Computed values

formula; space group; case; method; remark; result; lab value
Al2Co3Mg; -; (110) slab, about 8 Å thick; DFT-PBEsol; -; "lattice constant a 4.040 Å; lattice constant b 8.738 Å; mean distance to the nearest neighbour 2.429 Å; height between the outermost atoms 6.756 Å"; -
In6YLa5; Immm, orthorhombic; -; DFT-r2SCAN; -; energy of formation -0.64 eV per atom; -
C40 VSi2; P6_422, hexagonal; -; DFT-PBEsol; -; energy of formation -0.58 eV per atom; formation enthalpy = -112.4 kJ/mol (powder, high-temperature calorimetry)
La7Sr(100); Immm, orthorhombic; 9.2 Å film; MS1; -; density of states within about 0.2 eV of the Fermi level 1.603 states/eV per atom; -
In4AlSb5; I-4m2; -; r2SCAN+rVV10; -; energy of formation -0.20 eV per atom; -
Hf4Nb2Al3C3; C2/c; neutral C-on-Al antisite (site 1 of 2), 24-atom cell; DFT-HSE06; -; density of states within about 0.4 eV of the Fermi level 0.280 states/eV per atom; -
AgRu5Y6; -; (001) slab, about 7 Å thick ({110} on the underlying cubic axes); DFT (LDA); -; density of states within about 0.2 eV of the Fermi level 1.190 states/eV per atom; -
BaMnP2Se8; P-3; (10-10) surface, 5.3 Å film; r2SCAN+rVV10; -; work function 5.46 eV; -
NbK3O2S2(110); Fmm2, orthorhombic; 10.3 Å film; DFT-r2SCAN; -; theoretical band gap 3.02 eV; -
CoTa(110); Cmcm, orthorhombic; 8.5 Å film; r2SCAN+SOC; -; density of states within about 0.2 eV of the Fermi level 0.993 states/eV per atom; -
Ir3Sc4(0001); R-3m, rhombohedral; 21.9 Å film; mBEEF; doubtful: it includes the strain energy of another functional's geometry; surface energy 1.08 J/m²; -
CrSeBr; P3m1; sheet, 3 layers; rVV10+SOC; -; "largest spin moment on one atom 3.020 μB; largest orbital moment on one atom, in size 0.003 μB"; -
MoPtNi2; I-4m2; -; DFT-PBEsol; -; lowest optical phonon at the zone centre (negative if imaginary) 159.8 cm⁻¹; -
Sn3Pd12Ca; P4/mmm, tetragonal; -; DFT-HSE06; -; energy of formation -0.67 eV per atom; -
Nb2CN(11-20); P3m1, trigonal; 6.2 Å film; DFT-HSE06; -; density of states within about 0.2 eV of the Fermi level 0.371 states/eV per atom; -
MoZrO4(110); I4_1/amd, tetragonal; 7.0 Å film; MACE-MPA-0 (machine-learned potential); -; surface energy 1.00 J/m²; -
Gd3SbO3; C2/m, monoclinic; -; HSE03; not the ground state; largest spin moment on one atom 6.933 μB; -
TiCr6P4; P-6m2; As substituting for P (6-fold site), 12.5% As; BEEF-vdW; -; density of states within about 0.4 eV of the Fermi level 0.989 states/eV per atom; -
Yb2Si2O7; C2/m; N substituting for O (site 1 of 3), 7.14% N; DFT (LDA); -; density of states within about 0.4 eV of the Fermi level 0.243 states/eV per atom; -
Ti3Bi; I4/mcm; (100) surface, 10.7 Å film; DFT-HSE06; -; theoretical band gap 0.00 eV; bulk Ti3Bi (phase not stated): band gap = 0 eV (a metal, no gap)
Al2Ni3Co; P4mm, tetragonal; point defect Ga_Al (next to 4 Co and 4 Ni), 1 in 8; DFT-r2SCAN; doubtful; net spin moment of the cell 6.431 μB; -
Hf2Te3; P2_1/m, monoclinic; -; r2SCAN+SOC; doubtful: it includes the strain energy of another functional's geometry; energy of formation -0.90 eV per atom; -
AgCu2Al; Pmmn; (001) surface, 14.0 Å film; vdW-DF-C09; -; density of states within about 0.2 eV of the Fermi level 0.278 states/eV per atom; -
Al3Ga4P4As3; R3m, rhombohedral; neutral point defect V_Al (site 1 of 3), 42-atom cell, from the pure elements; PET-OMat-S (machine-learned potential); -; defect formation energy 4.69 eV; -
MoNb5Ti2(100); I4/mmm, tetragonal; 4.6 Å film; SOGGA; -; work function 4.37 eV; -
MgCaP2Se6; R3, rhombohedral; 2D form, 4 layers; rVV10; -; hole mass (harmonic mean over directions) 0.807 m_e; -
Co2HoSi2; I4/mmm, tetragonal; -; DFT-PBEsol; -; volume 14.1 Å³ per atom; -
PdAuIn2; P4/mmm; Pt substituting for Pd, 1 in 8; TM; doubtful: it includes the strain energy of another functional's geometry; substitution energy 0.25 eV; -
SnCoRuMn; F-43m, cubic; neutral point defect Co_Ru, 32-atom cell, from the pure elements; DFT-r2SCAN; -; defect formation energy -0.08 eV; -
InPt2Hf2Sb; Fdd2, orthorhombic; neutral point defect V_In, 24-atom cell, from the pure elements; DFT-HSE06; doubtful: it includes the strain energy of another functional's geometry; defect formation energy 4.31 eV; -
Cr2GaC MAX phase; P63/mmc; -; DFT-PBEsol; -; "lattice constant a 2.831 Å; lattice constant c 12.38 Å"; a = 2.88, c = 12.61 Å
Ag3Rb2CsAsP; R3m, rhombohedral; -; rSCAN; -; volume 30.1 Å³ per atom; -